DD-r2SCANH gives K2HfCl2Br4 (space group C2/m, #12) a calculated E_gap of 6.01 eV.
GGA-PBEsol predicts that MgAl2B2O7 (space group R32, #155) has a calculated E_gap of 4.70 eV.
HISS gives AgYZn4 (space group P6/mmm, #191) a calculated E_gap of 0.00 eV.
TPSS predicts that CaMgGe (space group P4/nmm) (remark: doubtful: the gap is so narrow that the bands may be crossed or inverted) has a calculated E_gap of 0.09 eV.
r2SCAN+D3(BJ)-ATM predicts that TiIn6 (space group Fm-3m) (on the lattice of ZrIn6) has a calculated E_gap of 0.00 eV.
When Ba2WO5 (Pnma) is measured, the band gap is 3.9 eV (powder, UV-vis diffuse reflectance). DSH gives Ba2WO5 (space group Pnma) a calculated E_gap of 5.50 eV.
r²SCAN gives Na2GeMoN4 (space group I-4, #82) (-1.6% axial strain in the [001] direction) a calculated E_gap of 2.07 eV.
HISS gives In2GaPAs2 (space group I-4m2, #119) a calculated E_gap of 1.19 eV.
HSE gives ordered BaS0.25Se0.75 (space group P4/mmm, #123) (in the unit cell of Sr4SSe3) a calculated E_gap of 2.43 eV.
r2SCAN+rVV10 predicts that NaLi3Be2Te2S2 (space group Cm) has a calculated E_gap of 3.14 eV.
HSE predicts that Pb3WO6 (space group C2/m, #12) has a calculated E_gap of 2.68 eV.
DD-r2SCANH gives Cd2HgTe3 (space group Cmc21) a calculated E_gap of 1.20 eV.
optB88-vdW gives CsLiTe (space group P4/nmm) a calculated E_gap of 2.27 eV.
HSE gives Ca2AuAs (space group Fm-3m, #225) (in the unit cell of Ca2AuSb) a calculated E_gap of 0.31 eV.
HSE predicts that K2Na2MgZn3P4 (space group Fmm2, #42) has a calculated E_gap of 1.59 eV.
GGA-PBEsol gives Rh4CuAl5 (space group P4/mmm, #123) a calculated E_gap of 0.00 eV.
HSE gives PbAg2S2 (space group P-3m1, #164) a calculated E_gap of 1.01 eV.
LDA (VWN) predicts that LaPtAlSi2 (space group I4mm, #107) has a calculated E_gap of 0.00 eV.
HSE gives BaMg5P4 (space group P-3m1, #164) (+2.25% [1-100] uniaxial strain, lateral dimensions fixed) a calculated E_gap of 1.50 eV.
mBEEF predicts that SrMgPdGe2 (space group I-4m2) (+3% shear strain between [100] and [001]) has a calculated E_gap of 0.00 eV.
HSEsol gives TaNbCu3Al3 (space group P4mm, #99) (ε_biax = +3% in the (001) plane) a calculated E_gap of 0.00 eV.
BLYP predicts that ordered Sc0.5Al0.5N (space group Pmmn, #59) has a calculated E_gap of 0.95 eV.
HSE gives Pd3Ge (space group I4/mcm, #140) a calculated E_gap of 0.00 eV.
r²SCAN predicts that BaMgPH (space group P3m1) has a calculated E_gap of 2.29 eV.
HISS+SOC predicts that Ca3Sb2S4Te2 (space group R-3m, #166) has a calculated E_gap of 1.37 eV.
PBE0 gives CdIn4P4S (space group R3m, #160) a calculated E_gap of 1.91 eV.
r2SCAN+rVV10 predicts that W4SeS3Te4 (space group Pm) has a calculated E_gap of 0.49 eV.
GGA-PBEsol gives NbNiCu2 (space group P4mm, #99) (in the unit cell of MoNiCu2) a calculated E_gap of 0.00 eV.
DD-RSH-CAM predicts that Sc2Al2GeO8 (space group C2/m, #12) has a calculated E_gap of 7.12 eV.
N12 predicts that Cu4MnSe4 (space group I-42m, #121) (16 GPa) has a calculated E_gap of 0.00 eV.
HSEsol predicts that B4P3Sb (space group Amm2, #38) (-0.75% axial strain in the [001] direction) has a calculated E_gap of 1.02 eV.
GW (G0W0 from HSE06) predicts that CsAgSnCl6 (space group P312, #149) (shear strain of +2.25% between the [11-20] and [1-100] directions) has a calculated E_gap of 4.91 eV.